Simulation summary

According to HSE, calcium nitride hydride (P-3m1) has a calculated E_g (direct) of 2.770 eV. According to rSCAN, delafossite copper indium oxide (R-3m) has a calculated E_g (direct) of 0.968 eV. According to r2SCAN+D3(BJ), BaAg2S2 (P-3m1) has a calculated E_g (direct) of 1.326 eV. According to PBEsol0, TaVO5 (Pmn21) (ε_biax = +3% in the (100) plane) has a calculated E_g (direct) of 4.140 eV. According to GGA-PBEsol, Na2HCl (P4/mbm) has a calculated E_g (direct) of 3.181 eV. At the r²SCAN level, GaAlAsSb (Pmm2) (lattice fixed to that of GaAlPSb) shows a calculated E_g (direct) of 0.804 eV. According to GGA-PBEsol, ordered Ge0.75Si0.25 (P-4m2) (uniaxially strained by +2% along [001], zero transverse strain) (remark: doubtful: the gap is so narrow that the bands may be crossed or inverted) has a calculated E_g (direct) of 0.449 eV. According to PBE0@PBE, HfZrSnSe6 (P3m1) (+2% biaxial strain in (0001), no Poisson relaxation) has a calculated E_g (direct) of 2.503 eV. Experiment gives unstrained SiO2 (P42/mnm) an optical gap of 8.75 eV (single crystal, 290 K, optical absorption threshold). According to HSE06@PBE, SiO2 (P6222) (-3% biaxial strain in the (0001) plane) has a calculated E_g (direct) of 7.488 eV. At the HSE06@PBE level, kalsilite (KAlSiO4) (P63) (ε_biax = +2% in the (0001) plane) shows a calculated E_g (direct) of 6.223 eV. According to TASK, PbCdSe2 (P3m1) has a calculated E_g (direct) of 2.666 eV. According to DFT-LDA, ZnSnO2 (P4mm) (at 2 GPa) has a calculated E_g (direct) of 1.571 eV. According to HSE06@PBE, MgZnGeO4 (I212121) (uniaxially strained by +2.4% along [010], zero transverse strain) has a calculated E_g (direct) of 4.143 eV. Measurements on unstrained SiC (cubic, F-43m) find a smallest direct gap of 6.0 eV (300 K). According to GW (G0W0@PBE), β-silicon carbide (uniaxial strain ε = +1.2% along [001]) has a calculated E_g (direct) of 5.591 eV. In the lab, BaTiO3 (P4mm) shows a smallest direct gap of 3.13 eV (tetragonal, single crystal, 298 K, from k^2 extrapolation, optical absorption edge). At the GW (G0W0@LDA) level, tetragonal barium titanate (P4mm) shows a calculated E_g (direct) of 3.945 eV. At the DFT-LDA level, lead tetrafluoride (I4/mmm) (at 2 GPa) shows a calculated E_g (direct) of 1.942 eV. According to HSE, Ga2AlAs3 (P3m1) (ε_biax = -1.6% in the (10-10) plane) has a calculated E_g (direct) of 1.408 eV. According to GW (G0W0@PBEsol), BAlN2 (P-4m2) (-1.5% biaxial strain in (001), no Poisson relaxation) has a calculated E_g (direct) of 4.613 eV. At the GGA-PBEsol level, ZrWO5 (I4mm) shows a calculated E_g (direct) of 1.324 eV. At the rev-vdW-DF2 level, Al4N3P (P-6m2) shows a calculated E_g (direct) of 1.392 eV. In the lab, AlN (F-43m) shows a smallest direct gap of 5.93 eV (film, spectroscopic ellipsometry). According to HSE, zinc-blende aluminum nitride (lattice fixed to that of GaN) has a calculated E_g (direct) of 4.746 eV. Measurements on SrTiO3 (I4/mcm) find a band gap of 3.26 eV (perovskite, single crystal, 3 K, optical absorption). According to PBEsol0, tetragonal strontium titanate has a calculated E_g (direct) of 4.072 eV. In experiments on CdTe (F-43m), the band gap is 1.4 eV (p-type electrode). At the PBE0@PBE level, cadmium telluride (at 3 GPa) shows a calculated E_g (direct) of 2.130 eV. In the lab, Ga0.2Al0.8Sb (alloy, F-43m) shows a band gap of 1.49 eV (300 K, cast ingot, p-type 8.6e17 to 2.8e18 cm-3, optical). According to GGA-PBEsol, ordered Ga0.2Al0.8Sb (Imm2) has a calculated E_g (direct) of 1.046 eV. According to HSE06@PBE, SnSi2O6 (C2/c) (+1% biaxial strain in (100), no Poisson relaxation) has a calculated E_g (direct) of 5.105 eV. At the GGA-PBEsol level, ScBN2 (P3m1) shows a calculated E_g (direct) of 1.960 eV. As measured, Al0.5In0.5P (alloy, F-43m) has a smallest direct gap of 2.69 eV (film, 5 K). According to HSE06@PBE, InAlP2 (P3m1) has a calculated E_g (direct) of 2.347 eV. According to DFT-LDA, Al3BN4 (P3m1) (at 4 GPa) has a calculated E_g (direct) of 4.885 eV. At the HSE level, GaBP2 (P-4m2) shows a calculated E_g (direct) of 1.418 eV. At the GW (G0W0@PBE) level, GeSiO4 (Cmmm) (+1% uniaxial strain along [100]) shows a calculated E_g (direct) of 4.984 eV. According to HSE06@PBE, MoSSe (P-6m2) (uniaxial strain ε = +2% along [11-20]) has a calculated E_g (direct) of 1.317 eV. When unstrained AlAs (F-43m) is measured, the smallest direct gap is 3.02 eV (300 K). According to r²SCAN, zinc-blende AlAs (F-43m) (-1.5% biaxial strain in the (001) plane) has a calculated E_g (direct) of 2.696 eV.